First-principles data

[MACE-MPA-0 (machine-learned potential)] InAlO3 [R3c] (remark: without LO-TO splitting): top zone-centre optical mode = 650 cm-1
[PBE] TiNb2TaSi4 [Pmm2]: heat of formation = -0.4 eV atom⁻¹
[PBEsol] Mg4VN4 [P-43m]: volume per atom = 12 Å³/atom
[PET-OMat-S+D3(BJ) (machine-learned potential)] A-La2O3: volume per atom = 16 Å³/atom [measured: La2O3 (Ia-3): volume = 18.62 Å³/atom (diffraction)]
[PBEsol] TaSbS5 [Cmcm]: D(E) averaged from about 0.4 eV below to about 0.4 eV above EF = 0.681 states/eV per atom
[PBE+U] Rb2Bi2Fe2O7 [P-3m1]: volume per atom = 21 Å³/atom
[rev-vdW-DF2] TaSSe [P-6m2]: volume per atom = 21 Å³/atom
[PET-MAD-S 1.6 (machine-learned potential)] Cd3SeTe2 [C2/m]: heat of formation = -0.5 eV atom⁻¹
[PET-MAD-S 1.6 (machine-learned potential)] NbMo3C2N2 [Pm], biaxially strained by -1.6% in the (010) plane: volume per atom = 10 Å³/atom
[LDA] HfSSe, isolated sheet: calculated Eg = 0.6 eV
[PBE] Zr2TiVSi4 [Pmmm], at 2.5 GPa: volume per atom = 16 Å³/atom
[r2SCAN] PbSb2O6 [R-3m], P = 4.5 GPa: average electron effective mass = 2.80 m_e
[Stillinger-Weber (force field)] Cd3Zn3STe5 [P3m1] (remark: without LO-TO splitting): top zone-centre optical mode = 344 cm-1
[r2SCAN] TaNbAs2O10 [Pm]: volume per atom = 12 Å³/atom
[PBEsol] YbAu2In [Fm-3m], -1.5% biaxial strain in the (111) plane: lattice parameter a = 6.793 Å, density = 14.46 g/cm3, average nearest-neighbor distance = 2.918 Å, min. Au–1NN distance = 2.914 Å, largest Au–ligand distance in the first coordination shell = 3.022 Å, ε⊥ (normal to the (111) plane) = 1.446 % [measured: unstrained YbAu2In (Fm-3m): a = 6.86 Å (diffraction)]
[PBEsol] CoPtSi2 [P21], on the lattice of CoNiSi2: average nearest-neighbor distance = 2.267 Å, ⟨dNN⟩ (Pt site, 13-fold coordination) = 2.552 Å
[PBEsol] orthorhombic perovskite BaTiO3, +3% [010] uniaxial strain: largest Ti–ligand distance in the first coordination shell = 2.254 Å, mean strain normal to the load axis = -0.291 %
[rSCAN] ordered MnSe0.5Te0.5 [P2/m]: net magnetization = 0.0 Bohr magnetons per atom
[HSE06] antifluorite Li2S: calculated Eg = 4.3 eV
[r2SCAN] BaFeV2O7 [Pmn2_1]: max. atomic spin moment ms = 3.940 μB
[MACE-MPA-0 (machine-learned potential)] Ga2AlBN2As2 [P3m1]: elastic stiffness c44 = 32.74 GPa
[MACE-MPA-0 (machine-learned potential)] Fe3SnGe [R3m], -1.5% biaxial strain in the (0001) plane: strain energy = 5.541 meV atom⁻¹, half-trace of the in-plane stress tensor (compression negative) = -4.134 GPa
[PBEsol] γ-CuBr [F-43m], +0.8% uniaxial strain along [110] (remark: without LO-TO splitting): top zone-centre optical mode = 145 cm-1 [measured: unstrained CuBr (F-43m): highest zone-centre phonon = 138 cm⁻¹ (single crystal, 80 K, Raman)]
[PET-OMat-S (machine-learned potential)] HgCd2SeTe2 [I-4m2]: lowest optical-branch frequency at the BZ center (negative for an imaginary mode) = 27.49 cm-1
[HSE06@PBE] ordered W0.5Mo0.5O3 [P4mm], (001) plane strained biaxially by +2%, remaining dimensions unchanged: calculated Eg = 1.8 eV
[HSE06@PBE] CdGa2S4 [Fd-3m], +2.4% uniaxial deformation along [001], cell otherwise fixed: calculated Eg = 2.1 eV [measured: unstrained CdGa2S4 (I-4): band gap = 3.44 eV (single crystal, photoelectric measurements)]
[r2SCAN+D3(BJ)] AlBN2 [Pmm2], at 4 GPa: calculated lowest direct bandgap = 3.054 eV
[PBEsol] ZrSi2O6 [C222], P = 4 GPa: volume per atom = 17 Å³/atom
[r2SCAN+rVV10] Ti2CN [R-3m], P = 7.5 GPa: D(E) averaged from about 0.2 eV below to about 0.2 eV above EF = 0.308 states/eV per atom, average Fermi velocity = 6.434 10⁵ m/s
[PBE+U] triple perovskite Ba3NiNb2O9: net magnetization = 0.1 Bohr magnetons per atom [measured: saturation moment per atom = 0.1467 μB (polycrystal, in a saturating field, 1.4 K, high-field DC magnetization)]
[r2SCAN] Pt3Pd3Si2 [Pmmm] (remark: doubtful: it includes the strain energy of another functional's geometry): heat of formation = -0.4 eV atom⁻¹
[PBE] Y4P3F3 [P2/m] (remark: without LO-TO splitting): top zone-centre optical mode = 519 cm-1